| formula | space group | system | measured | functional | result |
|---|---|---|---|---|---|
| NiAs-type VP | P63/mmc | - | a = 3.18, c = 6.22 Å (powder X-ray diffraction), density 5 g/cm³ (specific gravity) | PBE | cell parameter a 3.138 Å; c lattice constant 6.264 Å; ρ$_{calc}$ 5.092 g/cm³; average nearest-neighbor distance 2.395 Å; minimum atomic pair distance r$_{min}$ 2.395 Å |
| GaAl$_2$P$_3$ | P3m1 | - | - | PBEsol | cell parameter a 3.861 Å; c lattice constant 9.456 Å |
| β-Li$_3$PO$_4$ | - | Li-site Mn (site 1 of 2), with 16.7% manganese | - | r2SCAN | cell parameter a 6.207 Å; cell length b 5.252 Å; c lattice constant 4.863 Å; ⟨d⟩ from the doped site to its 4 NNs 2.123 Å; relative change in volume per atom 4.014 % |
| Sc$_2$O$_3$ | R$\bar{3}$ | - | Sc2O3 (Ia-3): density 3.864 g/cm³ (powder, given as specific gravity) | PBEsol | cell parameter a 5.371 Å; c lattice constant 14.65 Å; ρ$_{calc}$ 3.753 g/cm³; average nearest-neighbor distance 2.055 Å; minimum atomic pair distance r$_{min}$ 2.040 Å |
| InGaTe$_2$ | I4/mcm | Ga-site Zn, 1 out of 8 | - | PBEsol | cell parameter a 8.184 Å; c lattice constant 6.674 Å; ⟨d⟩ from the doped site to its 4 NNs 2.673 Å; relative change in volume per atom -1.747 % |
| Ag3Cu3In2 | Pmm2 | Cd substituting for In (site 2 of 2), 25% Cd | - | PBEsol | cell parameter a 3.888 Å; cell length b 4.036 Å; c lattice constant 7.954 Å; ⟨d⟩ from the doped site to its 12 NNs 2.804 Å; relative change in volume per atom -0.621 % |
| NbRuCuAl | Pmmm | - | - | r2SCAN | cell parameter a 3.097 Å; cell length b 4.248 Å; c lattice constant 4.402 Å |
| La$_3$YO$_6$ | P3m1 | - | - | PBEsol | cell parameter a 3.844 Å; c lattice constant 11.94 Å |
| Ni$_2$GeSi | Pmc2$_1$ | - | - | PBE | cell parameter a 3.451 Å; cell length b 5.730 Å; c lattice constant 5.251 Å; ρ$_{calc}$ 6.976 g/cm³; average nearest-neighbor distance 2.317 Å; minimum atomic pair distance r$_{min}$ 2.291 Å |
| Ti$_2$VN$_3$ | I4/mmm | - | - | r2SCAN | cell parameter a 2.965 Å; c lattice constant 12.64 Å; ρ$_{calc}$ 5.642 g/cm³; average nearest-neighbor distance 2.061 Å; minimum atomic pair distance r$_{min}$ 2.025 Å |
| In$_3$Ga$_2$Al$_3$N$_8$ | P3m1 | Ga-site Si (site 2 of 2), 1 out of 6 | - | r2SCAN | cell parameter a 3.269 Å; c lattice constant 21.60 Å; ⟨d⟩ from the doped site to its 4 NNs 1.795 Å; relative change in volume per atom -0.461 % |
| Hg$_2$STe | P$\bar{4}$m2 | (001) biaxial strain, ε$_∥$ = -0.5% | - | PBE | cell parameter a 4.461 Å; c lattice constant 6.350 Å |
| M'-type YTaO$_4$ | - | - | a = 5.108 Å (powder XRD, on the paper's own axes); YTaO4 (M' monoclinic, P2/c): density 7.55 g/cm³ (lightly doped phosphor) | PBE | cell parameter a 5.144 Å; cell length b 5.535 Å; c lattice constant 5.326 Å; ρ$_{calc}$ 7.358 g/cm³; average nearest-neighbor distance 1.991 Å; conventional unit-cell parameter β 96.51 deg |
| Zr$_4$CN$_3$ | Pm$\bar{3}$m | Zr-site Pb (next to 2 C and 4 N), with 6.25% lead | - | PBEsol | cell parameter a 4.616 Å; ⟨d⟩ from the doped site to its 6 NNs 2.418 Å; relative change in volume per atom 2.311 % |
| Ga$_2$AlSb$_3$ | C222$_1$ | Ga-site Mg (site 1 of 2), with 6.25% magnesium | - | r2SCAN | cell parameter a 6.163 Å; cell length b 18.47 Å; c lattice constant 6.158 Å; ⟨d⟩ from the doped site to its 4 NNs 2.757 Å; relative change in volume per atom 0.513 % |
| BaSrRu$_2$O$_6$ | Imm2 | O-site N (site 2 of 3), with 8.33% nitrogen | - | PBE | cell parameter a 5.725 Å; cell length b 7.795 Å; c lattice constant 5.772 Å; ⟨d⟩ from the doped site to its 2 NNs 1.818 Å; relative change in volume per atom -0.276 % |